Simulation summary

Within GGA-PBE, As1 In3 P2 [No. 156] is found to have a volume of 27.5 Å³ per atom.

The (010) surface of K4NaCl5 [Immm] (9.2 Å film) was studied in LDA, where its ionization energy equals 6.46 eV.

Substitutional arsenic on the sulfur site in ordered PbS0.5Se0.5 [No. 129] (25% As-doped) was studied in GGA-PBEsol, where its lattice constant a equals 4.233 Å, its lattice constant c equals 12.08 Å, its mean distance from the doped site to its 6 nearest neighbours equals 2.996 Å and its change in volume per atom equals -0.132 %.

Within rev-vdW-DF2, a sheet of ordered SnS0.5SeTe0.5 [No. 6] (1L) (remark: doubtful) is found to have a work function of 5.55 eV.

Within GGA-PBEsol, the (0 0 1) surface plane of Cr1 Mo1 Si2 [No. 4] (4.7 Å thick layer) (remark: doubtful) is found to have a density of states within about 0.2 eV of the Fermi level of 0.846 states/eV per atom.

The (1 0 0) surface plane of epsilon-Ag3Sn (9.5 Å thick layer) was studied in GGA-PBEsol, where its mean distance to the nearest neighbour equals 2.902 Å, its distance between the film's outermost nuclei equals 7.288 Å and its shortest distance between two atoms equals 2.881 Å.

La1 Si2 [No. 70] was studied in GGA-PBE, where its density of states within about 0.4 eV of the Fermi level equals 0.517 states/eV per atom.

TaNb3C2N2 [Pmm2] was studied in LDA (remark: doubtful: it includes the strain energy of another functional's geometry), where its formation energy equals -0.92 eV per atom.

Within r²SCAN+rVV10, Al4 Cu1 Pt1 [No. 67] is found to have a density of states within about 0.4 eV of the Fermi level of 0.373 states/eV per atom.

Within SevenNet-l3i5 (machine-learned potential), Bi1 Co1 Mn1 Sb3 [No. 6] is found to have a bulk modulus of 65 GPa.

Within PBE+D4, the (1 0 1) surface plane of Bi2 O2 Te1 [No. 139] (11.4 Å thick layer) is found to have an electron affinity of 3.27 eV.

Within LDA, the (1 1 0) surface plane of Ga1 Sc1 [No. 221] (14.2 Å thick layer) (remark: doubtful: it includes the strain energy of another functional's geometry) is found to have a surface energy of 1.46 J/m².

Within PBEsol0, a neutral P vacancy in a sheet of Cu2WP2Cl2 (28-atom cell) (remark: doubtful) is found to have an ionization energy of 5.24 eV.

Within GGA-PBEsol, O2 Sr1 Zr1 [No. 160] is found to have a computed smallest direct gap of 0.672 eV.

Fe2Co3Al [P4/mmm] was studied in PET-OMat-S (machine-learned potential), where its volume equals 11.6 Å³ per atom.

The (0 0 1) surface plane of Co2 Fe1 [No. 63] (8.1 Å thick layer) was studied in GGA-PBEsol, where its density of states within about 0.2 eV of the Fermi level equals 1.031 states/eV per atom, its spin polarisation near the Fermi level equals -57.77 % and its largest spin moment on one atom equals 2.688 μB.

Within r²SCAN+D4, ordered Bi2Se0.5S2.5 [No. 6] is found to have a formation energy of -0.48 eV per atom.

Within r²SCAN, Co1 Ga5 Y1 [No. 123] is found to have a density of states within about 0.4 eV of the Fermi level of 0.292 states/eV per atom.

Within rSCAN, the (3 1 1) surface plane of antifluorite Na2Te (8.7 Å thick layer) is found to have an ionization energy of 4.08 eV.

The (1 1 0) surface plane of N1 Nb1 O1 [No. 109] (5.6 Å thick layer) was studied in GGA-PBEsol, where its computed smallest direct gap equals 1.850 eV. Experiment gives N1 Nb1 O1 (P21/c) a band gap of 2.1 eV (film).

A (100) film of WP (about 8 Å thick, with Bi for the outermost P) was studied in RPBE, where its work function equals 4.25 eV.

Within revTPSS, substitutional hafnium on the zirconium site in ordered Zr0.5Ti0.5Si2 [No. 22] (25% Hf-doped) is found to have a density of states within about 0.4 eV of the Fermi level of 0.347 states/eV per atom.

A sheet of ordered Zr0.5Ti0.5AsBr [No. 10] (2-layer stack) was studied in PBE+D3(BJ), where its mean distance to the nearest neighbour equals 2.587 Å, its height between the outermost atoms equals 9.579 Å and its mean spacing of the layers equals 6.189 Å.

Within HSE06@PBE, the (11-20) surface of SnGeSeTe [R3m] (6.3 Å film) is found to have a computed smallest direct gap of 0.921 eV.